DFT results

Crystal; Space group; System; Theory; Remark; Result; experiment
Cs2CuNbTe4; Fddd; no spin; r2SCAN+rVV10; -; "volumetric mass density 4.99 g/cm^3; cohesive energy of the solid 3.63 eV/atom"; -
Hf3O3N2; Cmcm; -; a fit to the RPA's screening (on r2SCAN's bands); -; screening parameter μ 1.39 Å⁻¹; -
Zn4Se3S; I-42m; temperature: 300, bands: hse06, carriers: electrons, doping: 19; AMSET without the carriers' screening of phonons (r2SCAN's bands fitted to HSE06's, with spin-orbit coupling); -; "AMSET-calculated electron mobility μ_e at 300 K 388 cm2/V·s; electron drift mobility along the second-best axis at T = 300 K from AMSET 375 cm2/V·s; POP share of the total electron scattering rate at 300 K (pure crystal) 97 %; intrinsic electron–polar-phonon scattering rate at 300 K 27.6 per ps; μ_e (n = 10¹⁹ cm⁻³, 300 K, AMSET) 176 cm2/V·s; electron conductivity σ_n at 300 K (10¹⁹ electrons/cm³, AMSET) 283 S/cm"; -
thallium hexafluoroantimonate; R-3m; (10-10) face; r2SCAN+rVV10; -; surface formation energy 0.22 J/m²; -
germanium disulfide; Fdd2; -; r2SCAN meta-GGA; -; formation energy from the elements -0.40 eV/atom; GeS2 (P21/c): formation enthalpy -125 kJ/mol (at 298 K, by fluorine bomb calorimetry)
BaSbSe2F; P4/nmm; -; optB86b-vdW; -; volume 26.0 Å3/atom; BaSbSe2F (P-1): volume 26.88 Å³/atom (293 K, diffraction)
LiWP2O7; C2; -; r2SCAN+U; -; formation energy from the elements -2.35 eV/atom; -
8H-silicon carbide; P63mc; -; r2SCAN+rVV10 with independent particles and HSE06's gap, at long wavelengths; -; "Δn(ω→0) in the IPA 0.028; independent-particle refractive index in the long-wavelength limit 2.50"; "SiC (6H, P63mc): refractive index 2.72; SiC (8-layer polytype, P63mc): size of the birefringence 0.0377 (doped, at 584 nm, interference fringes in a prism)"
CuAu-type InGaAs2; -; -; r2SCAN meta-GGA; -; electron effective mass m* 0.03 m_e; -
BaRh2Si2; P21/c; -; r2SCAN, with independent particles; -; "k (film, λ = 365 nm) 1.93; index of refraction of the film at 365 nm 2.08"; -
Na2MgGeO4; Pc; -; r2SCAN meta-GGA; -; static relative permittivity 5.4; -
In2S5; C2/c; -; derived from a calculation of effective masses (r2SCAN on HSE06+D3's structure, without spin-orbit coupling); -; "largest-to-smallest conduction-band effective mass ratio in the layer plane from r2SCAN 1.47; r2SCAN electron effective mass along the lightest in-plane direction 0.33 m_e"; -
InAl3N4; Cm; -; r2SCANh; -; volume 11.5 Å3/atom; -
double perovskite strontium aluminum tantalate; Fm-3m; -; r2SCANh; -; calculated electronic band gap 5.07 eV; -
K2Mn3Br8; R-3m; -; r2SCAN+U+rVV10; the magnetic order is undecided; "largest local moment 4.57 Bohr magnetons; saturation magnetisation μ_0M_s 0.43 T; E(lowest non-FM order) − E(FM) 0.0 meV per magnetic atom"; -
Cd2Co3O8; C2/m; -; r2SCAN meta-GGA; -; calculated smallest direct gap 0.57 eV; -